Calculated properties

crystal, symmetry, expt., functional, remark, bulk over shear modulus, longitudinal sound speed [km/s], transverse sound speed [km/s], mean sound speed [km/s], Debye temperature [K], minimum lattice thermal conductivity [W/(m K)]
VRhSi, #62, -, r²SCAN, "metallic, and in good metals electrons carry most of the heat", 2.02, 6.54, 3.57, 3.98, 495, 1.3
C5H7BrO2, #19, -, r²SCAN+rVV10, -, 1.91, 3.20, 1.77, 1.98, 276, 0.83
Ca2MnN3, P-1, -, r²SCAN, -, 1.96, 6.99, 3.85, 4.29, 538, 1.4
GeTe, #166, "GeTe (R3m): longitudinal speed of sound 3.3 km/s (polycrystal, resonant ultrasound spectroscopy), mean speed of sound 2.19 km/s (polycrystal, 295 K, ultrasonic pulse-echo); GeTe (rhombohedral, R3m): transverse speed of sound 1.959 km/s (ceramic, 300 K, ultrasonic flaw detector); GeTe (trigonal, distorted NaCl, R3m): Debye temperature 205 K (calorimetric, three-dimensional Debye fit, 50 K to room temperature)", r²SCAN+rVV10, -, 1.32, 3.12, 1.91, 2.11, 206, 0.41
Nb7S12, #12, -, r²SCAN+rVV10, "metallic, and in good metals electrons carry most of the heat", 2.03, 4.77, 2.60, 2.90, 325, 0.78
La2SbO5F, #14, -, r²SCAN, -, 2.49, 5.73, 2.93, 3.28, 410, 1.1
Ti5Co6Ni, #71, -, r²SCAN, "metallic, and in good metals electrons carry most of the heat", 1.88, 6.26, 3.49, 3.89, 495, 1.3
CaMnAl11, C2/m, -, r²SCAN, "metallic, and in good metals electrons carry most of the heat", 1.74, 6.75, 3.85, 4.28, 496, 1.2
ScO, #166, -, r²SCAN, "metallic, and in good metals electrons carry most of the heat", 2.18, 7.95, 4.24, 4.73, 582, 1.6
LaSc2In2, #127, -, r²SCAN, "metallic, and in good metals electrons carry most of the heat", 1.61, 4.34, 2.53, 2.80, 284, 0.61
Ti2CrB6, #191, -, r²SCAN, "metallic, and in good metals electrons carry most of the heat", 1.02, 11.0, 7.18, 7.87, 1158, 3.4
Sc4Co3Rh, #47, -, r²SCAN, "metallic, and in good metals electrons carry most of the heat", 1.65, 5.74, 3.32, 3.69, 438, 1.1
LaZn12, #139, -, r²SCAN, "metallic, and in good metals electrons carry most of the heat", 1.49, 4.73, 2.82, 3.12, 370, 0.92
Hf2Pd2Ag2InAl, #115, -, r²SCAN, "metallic, and in good metals electrons carry most of the heat", 4.27, 4.16, 1.76, 1.98, 227, 0.63
CaAg2TiF8, P2/m, -, r²SCAN, -, 2.23, 3.22, 1.71, 1.91, 230, 0.60
Cr4Ge2CN, #164, -, r²SCAN, "metallic, and in good metals electrons carry most of the heat", 1.85, 6.37, 3.57, 3.97, 520, 1.5
V6RuIr, #38, -, r²SCAN, "metallic, and in good metals electrons carry most of the heat", 2.32, 6.44, 3.37, 3.77, 474, 1.3
CaIrIn6, #123, -, r²SCAN, "metallic, and in good metals electrons carry most of the heat", 2.69, 3.48, 1.74, 1.95, 198, 0.45
MnHf2S4, #12, -, r²SCAN, "metallic, and in good metals electrons carry most of the heat", 1.63, 4.55, 2.64, 2.93, 326, 0.76
YRhSb, #62, -, r²SCAN, "metallic, and in good metals electrons carry most of the heat", 2.63, 4.70, 2.36, 2.65, 285, 0.68
BiSbS3, #62, -, r²SCAN+rVV10, -, 1.79, 3.24, 1.84, 2.04, 208, 0.45
CuTaO3, #12, -, r²SCAN, -, 1.96, 3.84, 2.12, 2.36, 293, 0.78
Sc6BiAs2S3, #12, -, r²SCAN, "metallic, and in good metals electrons carry most of the heat", 1.53, 5.76, 3.41, 3.77, 413, 0.94
Ca3In2Ga4, P3m1, -, r²SCAN, "metallic, and in good metals electrons carry most of the heat", 1.27, 4.55, 2.82, 3.11, 326, 0.70